Computed values

monoclinic V6C3N2 in No. 12; DFT (PBEsol); softest optical mode frequency at q = 0 (negative if unstable) 211.4 cm-1; electron-phonon mass enhancement parameter λ 0.508; electron mean free path at 300 K 3.660 nm
orthorhombic MgCaSi in No. 62; PET-OMAD-S (machine-learned potential) (remark: without LO-TO splitting); highest-frequency Γ mode without LO–TO splitting 290 cm-1
NaSbSe2 in R3m; rSCAN; average volume per atom 26 Å³ per atom
trigonal Bi4S3OCl4 in No. 156; r2SCAN+rVV10; elastic stiffness c13 13.45 GPa; elastic stiffness c33 20.16 GPa; elastic stiffness c44 7.29 GPa; VRH Poisson's ratio 0.301
orthorhombic MoTi3Si2 in No. 42; r2SCAN+SOC; heat of formation -0.7 eV atom⁻¹
InGa5Al2P8 in R3m; HLE16; effective mass of electrons 0.18 m₀
FeCo3B2 in Fmm2; PBEsol+DMFT; largest screened d-shell local moment in the paramagnetic phase 1.466 μB; largest instantaneous d-electron local moment 2.160 μB; quasiparticle mass enhancement 1/Z 2.244
tetragonal Sn2Mg2Sr in No. 139, +1.2% axial strain in the [110] direction; DFT (PBEsol); softest optical mode frequency at q = 0 (negative if unstable) 37.90 cm-1
orthorhombic AlNi4Sc in No. 65; HSE06 hybrid DFT; heat of formation -0.5 eV atom⁻¹
BaYAgTe3 in Cmcm; DFT (PBEsol) (remark: doubtful); average high-frequency dielectric constant 9.523; isotropically averaged refractive index n(λ → ∞) 3.086
monoclinic ordered TaGe0.5Si1.5 in No. 5; DFT-LDA (remark: doubtful: it includes the strain energy of another functional's geometry); heat of formation -0.4 eV atom⁻¹
monoclinic Cu2SrSiSe2Te2 in No. 5; vdW-DF3-opt2; heat of formation -0.5 eV atom⁻¹
rhombohedral PdZrSi2 in No. 166; r2SCAN meta-GGA; electrical resistivity at 300 K 23 μΩ-cm
tetragonal ZrScTe in No. 129; HSE06 hybrid DFT; average DOS within approximately ±0.2 eV of the Fermi level 0.522 states/eV per atom
rhombohedral Mg3Ba2Ge in No. 166; HISS; softest optical mode frequency at q = 0 (negative if unstable) 39.69 cm-1
rhombohedral Au3Sr2Ge in No. 166, biaxially strained by +1.5% in the (0001) plane; HISS (remark: without LO-TO splitting); highest-frequency Γ mode without LO–TO splitting 140 cm-1
tetragonal ordered In0.2Ga0.8Sb in No. 82; DFT (PBEsol) (remark: without LO-TO splitting); highest-frequency Γ mode without LO–TO splitting 214 cm-1
BeSe in P42/mnm; DFT (PBEsol) (remark: without LO-TO splitting); highest-frequency Γ mode without LO–TO splitting 566 cm-1; vs experimental value: BeSe (F-43m): highest zone-centre phonon = 501 cm⁻¹ (film, Raman scattering)
orthorhombic Sn2CdPbTe2Se2 in No. 47; DFT (PBEsol) (remark: doubtful: the cell and its end members may not have kept one structure); PbCdSn2Se4–PbCdSn2Te4 mixing energy (Pmmm endmembers as reference) 40.66 meV atom⁻¹
Ba2AgSbO6 in I4/m; HSE06 hybrid DFT; calculated min. direct gap 2.243 eV; harmonic mean of the directional hole effective masses 2.118 m₀
monoclinic CrTa5 in No. 12, uniaxially strained by +2% along [001], zero transverse strain; PET-OMat-S (machine-learned potential); softest optical mode frequency at q = 0 (negative if unstable) 85.50 cm-1
orthorhombic Sc2Se2Te in No. 71; r2SCAN+rVV10 (remark: doubtful: it includes the strain energy of another functional's geometry); heat of formation -1.8 eV atom⁻¹
L11 CuPt in No. 166; BEEF-vdW; average DOS within approximately ±0.2 eV of the Fermi level 0.430 states/eV per atom; mean magnitude of the group velocity on the Fermi surface 7.428 10⁵ m/s; polarization-averaged intraband plasma energy 6.778 eV; ab-plane unscreened plasma frequency 7.546 eV; ħω_p,c 4.891 eV; orientationally averaged ρλ figure of merit 8.519 10⁻¹⁶ Ω m²
rhombohedral PtCrS2 in No. 166; DFT (PBEsol); elastic stiffness c12 65.33 GPa; elastic stiffness c13 118.8 GPa; elastic stiffness c33 576.6 GPa; elastic stiffness c44 63.62 GPa; largest local magnetic moment (spin contribution) 0.567 μB; VRH Poisson's ratio 0.288